Calculated properties

Task: estimate the DFT-LDA result for intermetallic TiMnRhSn (F4̄3m) (using the TiMnRhGe cell parameters).
Answer: net magnetization 0.00 μB/atom

Task: estimate the hybrid DFT (HSE06) result for intermetallic TiNbTa₄ (F4̄3m) (using the TiNbCr₄ cell parameters) (remark: without LO-TO splitting).
Answer: ω_max(Γ) 448 cm-1

Q: What does DFT (PBEsol) give for Mg₄Te₇O (R3)?
A: The formation energy is -0.69 eV/atom.

Task: estimate the DFT (PBEsol) result for Y₂C electride (-1.6% (0001) biaxial strain) (remark: without LO-TO splitting).
Answer: ω_max(Γ) 416 cm-1

Task: estimate the DFT (PBEsol) result for Cd2YSnN (P4/mmm).
Answer: electronic DOS in a window of about ±0.2 eV centered on the Fermi energy 0.251 states/eV per atom, isotropic shear modulus μ (Hill approximation) 41.04 GPa, E_VRH 106.4 GPa, elastic stiffness coefficient c11 119.0 GPa, elastic stiffness coefficient c12 74.02 GPa and elastic stiffness coefficient c13 51.36 GPa

Task: estimate the DFT (r2SCAN) result for ordered AlP₀.₇₅Sb₀.₂₅ (Amm2) (uniaxial [100] strain of -3.6%, laterally clamped).
Answer: mean NN distance 2.382 Å, minimum first-shell coordination distance d_min of P 2.343 Å and distance from P to its farthest first-shell neighbor 2.433 Å

Q: What does PBE0 give for zircon-type GdAsO₄?
A: The net magnetization is 1.17 μB/atom.

Task: estimate the DFT (r2SCAN) result for intermetallic Zr₅Co (P4/mmm) (+3% shear deformation between [100] and [001]).
Answer: minimum optical phonon frequency ω_min at the Γ point (imaginary modes negative) 57.62 cm-1

Task: estimate the DFT (r2SCAN) result for intermetallic Mg₃Hf₅Zr (Cm).
Answer: formation energy 0.04 eV/atom

Q: What does PBEsol+SOC give for copper vanadium oxide (CuV₂O₆) (P1̄) (uniaxially strained by +1% along [001])?
A: The largest local magnetic moment (spin contribution) is 0.563 μB and the maximum absolute site-resolved orbital moment m_orb is 0.060 μB.
When unstrained CuV2O6 (triclinic, P-1) is measured, the ordered moment is 0.7 μB (for Cu, 0 K, powder neutron diffraction with NMR extrapolation).

Q: What does optPBE-vdW give for zirconium titanium tin carbide (ZrTiSn₂C₄) (P3m1)?
A: The mh* (harmonic average over directions) is 0.485 mₑ.

Task: estimate the hybrid DFT (HSE06) result for intermetallic HfTiWPd (P4mm).
Answer: electronic DOS in a window of about ±0.2 eV centered on the Fermi energy 0.522 states/eV per atom and Fermi velocity averaged over the Fermi surface 5.130 10⁵ m/s

Q: What does HISS give for intermetallic MgSc₃Co₂ (P4/mmm)?
A: The atomic volume is 19.1 A^3/atom.

Q: What does AM05 give for lead telluride (PbTe₃) (P4/mmm) (remark: doubtful: the k-mesh, or the interpolation on it, may be too coarse)?
A: The electronic DOS in a window of about ±0.2 eV centered on the Fermi energy is 0.428 states/eV per atom and the Fermi velocity averaged over the Fermi surface is 10.78 10⁵ m/s.

Task: estimate the PBEsol+SOC result for CrCu5 (Cmmm) (remark: not the ground state).
Answer: electronic DOS in a window of about ±0.2 eV centered on the Fermi energy 0.506 states/eV per atom, largest local magnetic moment (spin contribution) 3.198 μB and maximum absolute site-resolved orbital moment m_orb 0.016 μB

Q: What does rSCAN give for Si₂SeO₃ (C2) (remark: doubtful: it includes the strain energy of another functional's geometry)?
A: The formation energy is -2.34 eV/atom.

Q: What does DFT (PBEsol) give for intermetallic ZrPtCu₂ (Cmcm)?
A: The electronic DOS in a window of about ±0.2 eV centered on the Fermi energy is 0.544 states/eV per atom, the isotropic shear modulus μ (Hill approximation) is 34.12 GPa, the E_VRH is 95.46 GPa, the VRH Poisson's ratio is 0.399, the speed of sound (longitudinal, polycrystalline) is 4.226 km s⁻¹ and the isotropic aggregate VS is 1.734 km s⁻¹.

Task: estimate the DFT (PBEsol) result for TaTiN (P31m) (remark: without LO-TO splitting).
Answer: ω_max(Γ) 610 cm-1

Q: What does DFT (PBEsol) give for Au₂HgGeS₂Se₂ (C2)?
A: The minimum optical phonon frequency ω_min at the Γ point (imaginary modes negative) is 30.30 cm-1.

Task: estimate the DFT (r2SCAN) result for Cd2HgS3 (P3m1).
Answer: mass per unit volume 5.638 g/cm^3, mean NN distance 2.549 Å, unit-cell edge length a 4.171 Å, lattice parameter c 10.20 Å and average of the 4 shortest interatomic distances from the S site 2.553 Å

Task: estimate the TPSS result for BeCuP (F-43m).
Answer: calculated Eg 0.86 eV

Q: What does DFT (PBEsol) give for BeCu₂GeTe₂Se₂ (C2)?
A: The formation energy is -0.22 eV/atom.

Task: estimate the DFT (PBEsol) result for Sc₂TlO₄F (C2/m).
Answer: mh* (harmonic average over directions) 1.446 mₑ, isotropic shear modulus μ (Hill approximation) 45.47 GPa, E_VRH 124.0 GPa, VRH Poisson's ratio 0.363 and speed of sound (longitudinal, polycrystalline) 5.534 km s⁻¹

Q: What does PET-MAD-S 1.6 (machine-learned potential) give for La₂Zn₂AsSbO₂ (P4mm) (remark: without LO-TO splitting)?
A: The ω_max(Γ) is 396 cm-1.